Simulation summary

Calculations on AgAl7 (space group R-3m) with PBEsol yield a DOS within ~0.4 eV of EF of 0.359 states/eV per atom.

Calculations on scandium on the aluminum site in NiAl2O4 (space group I4_1/amd) (1/8 substitution) with PBEsol yield a ΔE_sub of -0.74 eV.

With HSE12, we obtain for the (010) surface of BaMgF4 (space group Cmc21) (14.6 Å film) an IP of 9.86 eV.

With MS-B86bl, we obtain for the (11-20) surface plane of InAl3As2Sb2 (space group P3m1) (4.2 Å thick film) a conduction band minimum below the vacuum level of 3.56 eV.

Calculations on silicon on the germanium site in Sr2GeO4 (space group P2_1/c) (1/4 substitution) with HSE06 yield a unit cell dimension a of 5.821 Å, a b lattice parameter of 7.188 Å, a unit cell dimension c of 11.09 Å, an average bond length at the dopant site (4 nearest neighbors) of 1.641 Å and a relative change in mean atomic volume of -1.476 %.

Calculations on ScIn2N3 (space group Immm) with PET-MAD-S 1.6 (machine-learned potential) yield a Voigt–Reuss–Hill shear modulus of 109.7 GPa, an E_VRH of 275.0 GPa, a Hill-averaged Poisson ratio of 0.253, a polycrystalline longitudinal sound velocity of 6.778 km s⁻¹, a speed of sound (shear waves, polycrystal) of 3.895 km s⁻¹ and a Debye temperature ΘD from the average sound velocity of 560.7 K.

With SCAN+rVV10, we obtain for a neutral vacancy on the indium sublattice in Mn2Pd4InSn (space group R-3m) (32-atom supercell) a DOS within ~0.4 eV of EF of 0.421 states/eV per atom, a spin polarisation in the vicinity of the Fermi level of -9.03 % and a largest local spin magnetic moment μ_spin of 4.194 μ_B.

Calculations on Nb5Rh (space group P2/m) with r2SCAN yield a DOS within ~0.4 eV of EF of 0.815 states/eV per atom, a Voigt–Reuss–Hill shear modulus of 60.34 GPa, an E_VRH of 164.1 GPa, a Hill-averaged Poisson ratio of 0.360, a polycrystalline longitudinal sound velocity of 5.495 km s⁻¹ and a speed of sound (shear waves, polycrystal) of 2.570 km s⁻¹.

With WC, we obtain for the (110) surface plane of SrCaSn (space group F-43m) (10.9 Å thick film) an IP of 3.23 eV.

With HSE06, we obtain for the (001) surface plane of BiSO3F (space group P2_1/m) (12.9 Å thick film) an IP of 7.19 eV.

With HSE12s, we obtain for the (10-10) surface plane of Rb2LiTiCl6 (space group P-3m1) (6.0 Å thick film) a largest local spin magnetic moment μ_spin of 0.875 μ_B.

Calculations on the (100) surface of BaNiRuGe2 (space group I-4m2) (4.0 Å film) with SevenNet-l3i5 (machine-learned potential) yield a specific surface energy of 0.91 J m⁻².

With r²SCAN+D3(BJ)+SOC, we obtain for the (110) surface of MgYCu2 (space group Fm-3m) (7.0 Å film) a specific surface energy of 1.42 J m⁻².

Calculations on the (001) surface plane of NiFe (space group I4_1/amd) (12.4 Å thick film) with BEEF-vdW yield a workfunction of 4.76 eV.

Calculations on a neutral lead self-interstitial in Pb6SSe4Te (space group P1) (36-atom supercell) with SOGGA11 yield a computed gap between the highest occupied and lowest unoccupied levels of 0.000 eV.

With BEEF-vdW, we obtain for hafnium on the molybdenum site (next to 6 Mo, 4 Nb and 4 Ti) in Ti2NbMo3 (space group C2) (1/12 substitution) (remark: doubtful: it includes the strain energy of another functional's geometry) a ΔE_sub of 0.63 eV.

With PBEsol, we obtain for ZnGa2S2Se2 (space group P1) a speed of sound (shear waves, polycrystal) of 2.460 km s⁻¹ and a Debye temperature ΘD from the average sound velocity of 289.5 K.

With r2SCAN, we obtain for Co5Si (space group P4/mmm) a volume per atom of 10.7 Å³/atom.

Calculations on Mg2Zn4SeS4Te (space group Cm) with PBEsol yield an average electron effective mass of 0.16 m_e.

With MACE-MPA-0 (machine-learned potential), we obtain for MgPt4Pd4 (space group I4/mmm) a Voigt–Reuss–Hill shear modulus of 61.84 GPa, an E_VRH of 166.2 GPa, an elastic constant C11 of 265.2 GPa, an elastic constant C12 of 107.7 GPa, an elastic constant C13 of 156.1 GPa and an elastic constant C33 of 221.8 GPa.

With MACE-MPA-0 (machine-learned potential), we obtain for Zr3Co2Ga4 (space group C2/m) a bulk modulus of 118 GPa.

With HSE06, we obtain for the (110) surface plane of Ba3Mg4La (space group P4/mmm) (8.8 Å thick film) a workfunction of 2.65 eV.

With r2SCAN, we obtain for a neutral Si vacancy (site 2 of 5) in Zr2Ti6Si7Ge (space group Cm) (32-atom cell) a DOS within ~0.4 eV of EF of 0.506 states/eV per atom.

Calculations on Ta2WPt (space group Ama2) with r2SCAN yield a DOS within ~0.4 eV of EF of 0.907 states/eV per atom and an alloy formation enthalpy from the Pm-3n parent compounds W3Pt and Ta3Pt of -12.33 meV atom⁻¹.

With PET-MAD-S 1.6 (machine-learned potential), we obtain for La4InGa3 (space group R-3m) a lowest optical-branch frequency at the BZ center (negative for an imaginary mode) of 39.14 cm⁻¹.

With r²SCAN+rVV10, we obtain for a sheet of HfSnS4 (space group C2/c) (1 layer thick) a computed bandgap energy of 1.44 eV.

With PBEsol, we obtain for Mg4La2PtCu (space group Amm2) a DOS within ~0.2 eV of EF of 0.568 states/eV per atom, a Voigt–Reuss–Hill shear modulus of 29.13 GPa, an E_VRH of 74.87 GPa, a Hill-averaged Poisson ratio of 0.285, a polycrystalline longitudinal sound velocity of 4.091 km s⁻¹ and a speed of sound (shear waves, polycrystal) of 2.243 km s⁻¹.

In the lab, LaNbO4 (C2/c) shows an optical gap of 4.35 eV (from a fit that allows for excitons, at an unstated temperature, by diffuse reflectance, on a powder). With HSEsol+SOC, we obtain for the (010) surface plane of LaNbO4 (space group P2/c) (11.3 Å thick film) a computed smallest direct gap of 5.224 eV.

Calculations on the (100) surface plane of Pd2SeS3 (space group P2_1) (5.8 Å thick film) with HSE06 yield a specific surface energy of 0.26 J m⁻².

Calculations on the (100) surface plane of Sb4SeTe5 (space group Imm2) (8.7 Å thick film) with SG4 yield a DOS within ~0.2 eV of EF of 0.375 states/eV per atom.

Calculations on Co8Pt3 (space group C2/m) with HSE06 (remark: doubtful: the cells may be in different spin or electronic states, so their differences needn't come from the stated change) yield a largest local spin magnetic moment μ_spin of 2.220 μ_B.

With PET-OMat-S+D3(BJ) (machine-learned potential), we obtain for antimony on the tin site (next to 2 S and 4 Se) in HfSnSSe3 (space group P2/m) (1/4 substitution) a ΔE_sub of 0.51 eV.